First-principles data

With PBEsol, we obtain for Ag2ZnAlTe4 (C2) an average volume per atom of 29.4 Å^3/atom.

Calculations on Sr2MgP2 (Cmc21) with PBEsol yield an average volume per atom of 26.2 Å^3/atom.

With EAM (force field), we obtain for orthorhombic TiTaPt2Cu4 (#25) an average volume per atom of 13.5 Å^3/atom.

With PBEsol, we obtain for cubic V3Se (#223) an average volume per atom of 12.7 Å^3/atom.

Calculations on monoclinic TaSn3TeS5Se2 (#6) with r2SCAN+rVV10 yield an average volume per atom of 24.9 Å^3/atom.

Calculations on Hf8In3GaC4 (Imm2) with PBEsol yield an average volume per atom of 16.9 Å^3/atom.

With mBEEF, we obtain for monoclinic Hg6SeSTe4 (#8) an average volume per atom of 32.4 Å^3/atom.

With r2SCAN+D3(BJ), we obtain for Bi6Se4S2Te3 (P-1) an average volume per atom of 30.3 Å^3/atom.

Calculations on orthorhombic Ta3V2Si (#65) with r²SCAN yield an average volume per atom of 15.6 Å^3/atom.

Calculations on tetragonal Mg7Sn (#139) with PBEsol yield an average volume per atom of 22.4 Å^3/atom.

Calculations on tetragonal Cd2HgSeTe2 (#119) with PET-OMat-S (machine-learned potential) yield an average volume per atom of 34.3 Å^3/atom.

With PBEsol, we obtain for orthorhombic In2GaAl2B3P8 (#16) an average volume per atom of 17.7 Å^3/atom.

Calculations on NaTiAlTaO6 (R3) with N12 yield an average volume per atom of 11.3 Å^3/atom.

Calculations on La6As2S (C2/m) with PBEsol yield an average volume per atom of 28.8 Å^3/atom.

Calculations on monoclinic Co2PdNi3 (#12) with PBEsol yield an average volume per atom of 11.2 Å^3/atom.

Calculations on rhombohedral CdZn3S4 (#160) with r2SCAN+D3(BJ) yield an average volume per atom of 20.6 Å^3/atom.

With SevenNet-l3i5 (machine-learned potential), we obtain for ZrNiCuSi2 (I-4m2) an average volume per atom of 14.2 Å^3/atom.

With HSE06, we obtain for Y2Ge2O7 (P43212) an average volume per atom of 13.1 Å^3/atom. Experimentally, it has a volume of 13.01 Å³/atom (295 K, diffraction).

Calculations on hexagonal PdPtGe (#186) with r²SCAN yield an average volume per atom of 16.0 Å^3/atom.

Calculations on tetragonal CsRb3Pd2H8 (#81) with r²SCAN yield an average volume per atom of 21.9 Å^3/atom.

Calculations on tetragonal MgCd4O5 (#87) with optPBE-vdW yield an average volume per atom of 13.0 Å^3/atom.

With PET-OMat-S (machine-learned potential), we obtain for tetragonal LuAg4 (#87) an average volume per atom of 19.1 Å^3/atom. Measurements on it find a volume of 18.50 Å³/atom (diffraction).

With EAM (force field), we obtain for cubic Mg2NiCu (#225) an average volume per atom of 16.9 Å^3/atom.

With HSE06, we obtain for orthorhombic Sc2BiSbO8 (#65) an average volume per atom of 12.3 Å^3/atom.

Calculations on Ba3Al2GeSi (Imm2) with PET-MAD-S 1.6 (machine-learned potential) yield an average volume per atom of 31.7 Å^3/atom.

Calculations on monoclinic HfTaCrN3 (#12) with MACE-MPA-0 (machine-learned potential) yield an average volume per atom of 10.4 Å^3/atom.

With LDA, we obtain for rhombohedral Ba2N (#166) an average volume per atom of 31.0 Å^3/atom. When it is measured, the volume is 35.03 Å³/atom (293 K, diffraction).

Calculations on tetragonal Zr2Ni2InSb (#122) with PET-OMat-S (machine-learned potential) yield an average volume per atom of 19.3 Å^3/atom.

Calculations on orthorhombic MnFeZnAl (#47) with PBEsol yield an average volume per atom of 12.4 Å^3/atom.

With PET-OMAD-S (machine-learned potential), we obtain for Ti2WAl9 (Fmmm) an average volume per atom of 15.2 Å^3/atom.

With PBEsol, we obtain for Cr3Co5 (Cmmm) an average volume per atom of 10.3 Å^3/atom.

Calculations on tetragonal Ag2UF8 (#139) with r²SCAN yield an average volume per atom of 16.0 Å^3/atom.